At the vdW-DF2 level, Li2Pd3B [P4332] shows a length of lattice vector a of 6.989 Å. When Li2Pd3B (P4332) is measured, a = 6.7 Å (polycrystal, electron diffraction). At the HSE06+D3 level, B2 RuTi [Pm-3m, No. 221] shows a length of lattice vector a of 3.012 Å. In experiments on RuTi (Pm-3m), a = 3.06 Å. According to vdW-DF2, YB6 [Pm-3m] has a length of lattice vector a of 4.123 Å. As measured, it has a = 4.102 Å (CaB6 type, single crystal, X-ray diffraction). According to HSE06+D3, Ca4GdO10B3 [Cm, No. 8] has a length of lattice vector a of 8.019 Å, a unit-cell parameter b of 15.877 Å, a length of lattice vector c of 3.522 Å and a β of 101.26 degrees. Measurements on Ca4GdO10B3 (Cm) find a = 8.105, b = 16.032, c = 3.56 Å (295 K, powder XRD, on the paper's own axes). According to rev-vdW-DF2, alpha-NbO2 [I41/a, No. 88] has a length of lattice vector a of 13.711 Å and a length of lattice vector c of 6.028 Å. Measurements on it find a = 13.71, c = 5.985 Å (tetragonal, superstructure cell of rutile type). According to revPBE+D3, Na2MgC2O6 [R-3, No. 148] has a length of lattice vector a of 4.972 Å and a length of lattice vector c of 16.365 Å. Experimentally, it has a = 4.942, c = 16.406 Å (single crystal, single-crystal X-ray diffraction). At the MS2 level, beta-MoAg2O4 shows a length of lattice vector a of 9.285 Å. As measured, MoAg2O4 (Fd-3m) has a = 9.28 Å (H1_1 (spinel type), diffraction). At the optB86b-vdW level, CsCl-type FeTi shows a length of lattice vector a of 2.930 Å. Experimentally, it has a = 2.976 Å (bcc). According to LDA, Ta2NiBa3O9 [P-3m1, No. 164] has a length of lattice vector a of 5.657 Å and a length of lattice vector c of 6.965 Å. In experiments on it, a = 5.755, c = 7.075 Å (diffraction). According to vdW-DF-cx, B2 LuIr [Pm-3m] has a length of lattice vector a of 3.317 Å. Experimentally, it has a = 3.33 Å (diffraction). At the r²SCAN+D3 level, C14 Os2La shows a length of lattice vector a of 5.323 Å and a length of lattice vector c of 9.264 Å. When it is measured, a = 5.419, c = 9.083 Å (MgZn2 type (C14)). At the HSE level, AsI3 [R-3, No. 148] shows a length of lattice vector a of 7.553 Å and a length of lattice vector c of 23.111 Å. In the lab, it shows a = 7.187 Å (BiI3 type). According to GGA-PBEsol, CsCl-type CdTm [Pm-3m, No. 221] has a length of lattice vector a of 3.632 Å. When CdTm (Pm-3m) is measured, a = 3.663 Å (CsCl type, 298 K). At the r²SCAN0 level, orthorhombic Ru2Si3 shows a length of lattice vector a of 10.980 Å, a unit-cell parameter b of 8.867 Å and a length of lattice vector c of 5.491 Å. When Ru2Si3 (Pbcn) is measured, a = 10.991, b = 8.905, c = 5.495 Å (diffraction, on the paper's own axes). At the HSEsol level, NiB [Cmcm] shows a length of lattice vector a of 2.836 Å, a unit-cell parameter b of 7.314 Å and a length of lattice vector c of 2.956 Å. Measurements on NiB (Cmcm) find a = 2.925, b = 7.396, c = 2.966 Å (diffraction, on the paper's own axes). At the r²SCAN+D4 level, BiKSe2 [R-3m, No. 166] shows a length of lattice vector a of 4.265 Å and a length of lattice vector c of 22.977 Å. In the lab, it shows a = 4.264, c = 23.029 Å (298 K, synchrotron powder diffraction).